Calculated properties

GGA-PBEsol gives CoAuAl3 (space group P3m1) a density of states within about 0.4 eV of the Fermi level of 0.266 states/eV per atom. PW91 gives the (010) Pt2Mo-type VNi2 surface (8.8 Å slab) a work function of 4.21 eV. r2SCAN meta-GGA predicts that an ultrathin sheet of GeBi2Te4 (remark: doubtful) has an ionization potential of 4.71 eV. r2SCAN+rVV10 gives an ultrathin sheet of Pt4O4SeS3 (space group P3m1) (1-layer-thick film) (remark: doubtful) an ionization potential of 5.64 eV. EAM (force field) predicts that the (110) Co surface (space group Fm-3m) (6.1 Å slab) has a surface energy of 2.68 J/m2. As measured, Co (Fm-3m) has a mean surface energy of 2.282 J/m² (high temperature, near melting point). GGA-PBEsol gives a (110)-oriented slab of MnGa (approximately 9 Å thick, {100} in cubic notation, with tin replacing the outermost gallium) a magnetic moment of 1.24 μB/atom. SevenNet-l3i5 (machine-learned potential) predicts that MnFeGe2 (space group P21) (remark: without LO-TO splitting) has a highest zone-center phonon of 275 cm-1. PET-OMat-S (machine-learned potential) gives Cd5ZnP2As2 (space group Cmmm) a shear modulus (Hill average) of 11.47 GPa, a Young's modulus (Hill average) of 30.50 GPa, a Poisson's ratio (Hill average) of 0.330, a longitudinal speed of sound in a polycrystal of 2.851 km/s, a transverse speed of sound in a polycrystal of 1.436 km/s and an elastic Debye temperature of 163.8 K. GGA-PBE predicts that Zn_Al (site 1 of 2) in ScInAl2O6 (space group R3) (site fraction 1/8) has a net spin moment of the cell of 1 μB and a largest spin moment on one atom of 0.100 μB. HSE06@PBE gives the (11-20) surface of InAlN2 (space group P3m1) (5.0 Å film) an electron affinity of 4.18 eV. GGA-PBEsol gives LiMgPtSn (space group F-43m) a volume of 16.5 Å³/atom. Experimentally, it has a volume of 16.36 Å³/atom (diffraction). MACE-MPA-0 (machine-learned potential) gives Mg2CdSe2S (space group Cmc21) a transverse speed of sound in a polycrystal of 2.116 km/s and an elastic Debye temperature of 236.5 K. GGA-PBEsol predicts that PbSiS3 (space group R3c) has an elastic constant C11 of 51.81 GPa, an elastic constant C12 of 25.37 GPa, an elastic constant C13 of 16.89 GPa and an elastic constant C33 of 19.36 GPa. GGA-PBE predicts that V_Cl[0] in Ni3PSn2Cl (space group R3m) (calculated in a cell of 28 atoms) has a density of states within about 0.4 eV of the Fermi level of 0.545 states/eV per atom. GGA-PBEsol gives a (010)-oriented slab of KO3Cl (thickness ≈ 8 Å) a calculated smallest direct gap of 5.036 eV. HSE06 hybrid DFT gives the (11-20) AgScS2 surface (space group R3m) (3.8 Å slab) a calculated smallest direct gap of 3.133 eV. GGA-PBEsol gives Sn substituting for In (next to 1 P and 3 Sb) in In2PSb (space group R3m) (12.5% Sn) a density of states within about 0.4 eV of the Fermi level of 0.173 states/eV per atom. DFT-LDA gives Zr_Ti[0] in ZrTiSi4 (space group Amm2) (calculated in a cell of 30 atoms) a density of states within about 0.4 eV of the Fermi level of 0.254 states/eV per atom. optB88-vdW predicts that W_Nb in YNbO4 (space group P2/c) (site fraction 1/4) (remark: doubtful: it includes the strain energy of another functional's geometry) has a substitution energy of 2.87 eV. EAM (force field) predicts that the (110) PtNi2 surface (space group I4/mmm) (3.7 Å slab) has a surface energy of 2.44 J/m2. DFT-LDA predicts that 3R-WS2 has a hole mass (harmonic mean over directions) of 0.633 m_e. In the lab, WS2 (single-layer 2H, P63/mmc) shows a hole mass of 0.45 m_e (monolayer, doped, 85 K, ARPES). GGA-PBE predicts that V_Si[0] (site 5 of 7) in Si7C (space group C2/m) (calculated in a cell of 32 atoms) has a density of states within about 0.4 eV of the Fermi level of 0.162 states/eV per atom. PBE+D3 gives Cd3Hg2STe4 (space group Cm) (remark: doubtful: it includes the strain energy of another functional's geometry) a formation energy of -0.33 eV/atom. RPBE gives the (001) surface of CoCu2 (space group I4/mmm) (22.5 Å film) a magnetic moment of 0.54 μB/atom.